Formula & Symmetry & Case & Method & Remark & Result & lab value \\
\hline
NaTlSeTe & I2$_1$2$_1$2$_1$ & - & DFT (PBEsol) & - & hole conductivity effective mass (directional harmonic mean) 0.330 m₀; Hill shear modulus 4.71 GPa; E$_{Hill}$ 13.08 GPa; ν (Hill average) 0.390; isotropic aggregate V$_P$ 2.244 km s⁻¹ & - \\
KNa$_3$Te$_2$ & P-4m2 & - & hybrid DFT (HSE06) & - & computed E$_g$^dir 2.795 eV & - \\
SnPb$_3$F$_4$Br$_4$ & Cm & +0.8% uniaxial strain parallel to [010] & hybrid DFT (HSE06) & - & computed band gap E$_g$ 3.32 eV & - \\
Nb$_2$Co & I4/mcm & - & hybrid DFT (HSE06) & - & minimum optical phonon frequency ω$_{min}$ at the Γ point (imaginary modes negative) 127.5 cm^-1 & - \\
strontium orthoplumbate & I4/mmm & with the lattice vectors of Sr$_2$GeO$_4$ & RS-DDH+SOC & - & computed E$_g$^dir 5.692 eV & Sr2PbO4 (Pbam): optical gap 1.75 eV (roughly, at room temperature, by diffuse reflectance, on a powder) \\
ScNbMoGa & P4mm & - & DFT (r2SCAN) & - & average volume per atom 17.6 Å^3/atom & - \\
BaPdSn$_3$ & Fmm2 & - & rev-vdW-DF2 & - & DOS within ~0.4 eV of E$_F$ 0.411 states/eV per atom & - \\
Ti3AuN & Pm-3m, cubic & - & PET-OMat-S (machine-learned potential) & without LO-TO splitting & highest phonon wavenumber at q = 0 (without LO–TO splitting) 638 cm^-1 & - \\
h-TiAl$_2$ & - & - & HSE03 & without LO-TO splitting & highest phonon wavenumber at q = 0 (without LO–TO splitting) 354 cm^-1 & - \\
TaAlB$_4$ & P6/mmm & - & HSE12s & - & second-order elastic constant C$_{33}$ 463.9 GPa; second-order elastic constant C$_{44}$ 106.1 GPa; ν (Hill average) 0.190; isotropic aggregate V$_P$ 7.921 km s⁻¹; isotropic aggregate V$_S$ 4.900 km s⁻¹; θ$_D$^el 781.4 K & - \\
RhPt2Sn & P4/mmm & -1.2% uniaxial strain along [110] & DFT (r2SCAN) & - & mean ε$_{trans}$ 0.359 % & - \\
Hg6S5Se & R3m & - & DFT (PBEsol) & - & E$_{form}$ -0.20 eV/atom & - \\
Ta$_2$TiMo$_3$ & P4/mmm & - & r2SCAN-L & - & average volume per atom 16.5 Å^3/atom & - \\
K$_3$RbGe$_2$As$_4$ & Cm & - & AM05 & doubtful: it includes the strain energy of another functional's geometry & energy relative to the composition-weighted average of Rb$_2$GeAs$_2$ and K$_2$GeAs$_2$ in their Ibam forms 2.397 meV atom⁻¹ & - \\
strontium hexafluorotitanate & R-3 & - & DFT (PBEsol) & - & minimum optical phonon frequency ω$_{min}$ at the Γ point (imaginary modes negative) 17.47 cm^-1; average electronic part of the relative permittivity 2.071; long-wavelength index of refraction (isotropic average) 1.439; signed birefringence (n$_ε$ − n$_ω$) 0.000 & - \\
VAu & P4/nmm & with the lattice vectors of TiAu & DFT (r2SCAN) & - & magnetization M 0.52 Bohr magnetons per atom & - \\
Mg3HgS4 & P-43m & at 4 GPa & GAM & - & average volume per atom 22.5 Å^3/atom & - \\
Ga$_2$AlP$_2$Sb & I-4m2 & - & SCAN & - & computed E$_g$^dir 0.726 eV & - \\
Ti$_5$Ir & P4/mmm & - & DFT (r2SCAN) & - & DOS within ~0.2 eV of E$_F$ 1.131 states/eV per atom & - \\
ZrAuCuZn & F-43m & - & WC & - & DOS within ~0.2 eV of E$_F$ 0.354 states/eV per atom; mean Fermi speed 5.413 10⁵ m/s & - \\
Ca$_2$PdAu & Immm & - & AM05 & - & DOS within ~0.4 eV of E$_F$ 0.444 states/eV per atom & - \\
Mo$_2$W$_3$C$_5$ & Amm2 & with the lattice vectors of Ta$_2$W$_3$C$_5$ & DFT (r2SCAN) & - & DOS within ~0.2 eV of E$_F$ 0.172 states/eV per atom & - \\
PbSi3Ge4 & R3m & - & hybrid DFT (HSE06) & - & average volume per atom 23.6 Å^3/atom & - \\
NaAgHgGeSSe3 & P1 & - & PET-OMat-S (machine-learned potential) & - & average volume per atom 27.6 Å^3/atom & - \\
CsI$_2$ & C2/m & +6.75% [010]/[100] shear strain & MACE-MPA-0+D3(BJ) (machine-learned potential) & - & elastic strain energy 1.480 meV atom⁻¹; σ$_{shear}$ 0.136 GPa & - \\
CuZrSn & P6$_3$mc & - & SCAN & - & DOS within ~0.2 eV of E$_F$ 0.365 states/eV per atom & - \\
InGa$_2$Si & Pmmm & with the lattice vectors of InGa$_2$Al & r2SCAN+SOC & doubtful: the k-mesh, or the interpolation on it, may be too coarse & DOS within ~0.2 eV of E$_F$ 0.415 states/eV per atom; mean Fermi speed 10.24 10⁵ m/s & - \\
Ge4SSe2Te & P2/m & - & SevenNet-0 (machine-learned potential) & - & minimum optical phonon frequency ω$_{min}$ at the Γ point (imaginary modes negative) -136.7 cm^-1 & - \\
LaYCu$_2$S$_4$ & P-3m1 & (11-20)-plane biaxial strain: +1.5% & PET-OMat-S+D3(BJ) (machine-learned potential) & - & average volume per atom 27.0 Å^3/atom & - \\
MgAg$_2$GeSe$_4$ & I-4 & - & hybrid DFT (HSE06) & - & computed band gap E$_g$ 1.58 eV & - \\
SrMgGaGe$_2$ & I-4m2 & - & DFT (PBEsol) & - & B$_0$ 52 GPa & - \\
MgZn$_3$Si$_4$As$_8$ & P1 & - & hybrid DFT (HSE06) & - & computed band gap E$_g$ 1.75 eV & - \\